Computed values

PET-OMAD-S (machine-learned potential) gives AlGaRe2Si2 (P2_1/m) (2 + 2 superlattice) a modulus of rigidity (Hill average) of 145.1 GPa, a modulus of elasticity (Hill average) of 351.3 GPa, a Voigt-Reuss-Hill Poisson ratio ν_VRH of 0.210, a polycrystalline longitudinal sound velocity of 6.058 km/s, a transverse sound velocity vt of the polycrystalline aggregate of 3.669 km/s and an elastic-constant Debye temperature TD of 507.2 K.
rev-vdW-DF2 gives Bi2Se3Sn2Te3 (Pm) (1 + 1 superlattice) an electronic DOS in a window of about ±0.4 eV centered on the Fermi energy of 0.427 states/eV per atom.
r2SCAN+D3(BJ) predicts that ZrGe (Pnma) has a cell volume per atom of 18.5 Å3/atom.
PBEsol predicts that ZrNbAl (P4/nmm) has a reflectivity R(λ = 589 nm) of 49.98 %, an index of refraction at 589 nm of 3.252, an extinction coefficient κ (λ = 589 nm) of 2.815, an index of refraction at 193 nm of 1.490 and an extinction coefficient κ (λ = 193 nm) of 1.878.
PET-MAD-S 1.6 (machine-learned potential) predicts that GeRu (Pm-3m) has a formation enthalpy of -0.23 eV/atom.
MACE-MPA-0 (machine-learned potential) predicts that ZrNbVMn (Pmma) (2 + 2 superlattice) has a modulus of rigidity (Hill average) of 37.85 GPa, a modulus of elasticity (Hill average) of 105.5 GPa, a Voigt-Reuss-Hill Poisson ratio ν_VRH of 0.393, a polycrystalline longitudinal sound velocity of 5.378 km/s, a transverse sound velocity vt of the polycrystalline aggregate of 2.257 km/s and an elastic-constant Debye temperature TD of 300.3 K.
GW (G0W0@r2SCAN) gives SnGeSe4 (P2221) (4 + 4 superlattice) a calculated electronic band gap of 2.62 eV.
r2SCAN gives TiFeIrAl (F-43m) a cell volume per atom of 13.2 Å3/atom.
HISS predicts that Pt3Ta (P-6m2) has a calculated electronic band gap of 0.00 eV.
GW (G0W0@HSE06) gives Cd2HgSe2Te (Imm2) a calculated electronic band gap of 0.78 eV.
PBEsol predicts that AgSb (Pmma) (remark: doubtful) has a reflectivity R(λ = 589 nm) of 77.98 %, an index of refraction at 589 nm of 1.838 and an extinction coefficient κ (λ = 589 nm) of 5.034.
OFR2 predicts that AlInZr2 (Cmmm) has an electronic DOS in a window of about ±0.4 eV centered on the Fermi energy of 0.678 states/eV per atom.
PBEsol gives Bi2OYb4 (I4/mmm) a cell volume per atom of 24.2 Å3/atom.
PET-MAD-S 1.6 (machine-learned potential) gives AgAuGa2S4 (P222_1) (2 + 2 superlattice) a formation enthalpy of -0.56 eV/atom.
HSE06 predicts that Pd3Al (Pm-3m) has a formation enthalpy of -0.75 eV/atom.
WC gives Ag2AsMg2P (P4mm) (1 + 1 superlattice) a calculated electronic band gap of 0.00 eV.
HSE06 predicts that Ba3GeO (Pm-3m) has a calculated electronic band gap of 0.00 eV. In the lab, Ba3GeO (orthorhombic inverse perovskite, Pnma) shows a band gap of 0.58 eV (ceramic, 300 K, diffuse reflectance).
PET-MAD-S 1.6 (machine-learned potential) predicts that Rb2CuAuC4 (P4/mmm) (3 + 3 superlattice) has a cell volume per atom of 25.5 Å3/atom.
BLYP gives Ca3S4SeSr3Te (P1) (1 + 1 superlattice) (remark: doubtful: it includes the strain energy of another functional's geometry) a formation enthalpy of -2.13 eV/atom.
EV93 gives MoV8W (P4/m) (1 + 1 superlattice) an electronic DOS in a window of about ±0.4 eV centered on the Fermi energy of 1.356 states/eV per atom.
PET-OMAD-S (machine-learned potential) predicts that Ir5Pd5Ta2 (P2/c) (2 + 2 superlattice) has a B0 of 256 GPa.
HSE06 gives BrO2SbSr (P2_1/m) a volumetric mass density of 4.713 g/cc, a ⟨dNN⟩ of 2.309 angstrom, a cell parameter a of 7.204 angstrom, a cell parameter along the b axis of 4.184 angstrom, a unit cell dimension c of 7.731 angstrom and a conventional unit-cell parameter β of 103.7 degrees.
RPA@r2SCAN predicts that IrPb2 (Fm-3m) has a formation enthalpy of 0.14 eV/atom.
r2SCAN gives Cu3MoNi3Ta (P3m1) (2 + 2 superlattice) a volumetric mass density of 10.79 g/cc, a ⟨dNN⟩ of 2.551 angstrom, a cell parameter a of 5.209 angstrom, a unit cell dimension c of 8.432 angstrom, a Mo–neighbour distance averaged over the 12 closest atoms of 2.598 angstrom and a Ta–neighbour distance averaged over the 12 closest atoms of 2.609 angstrom.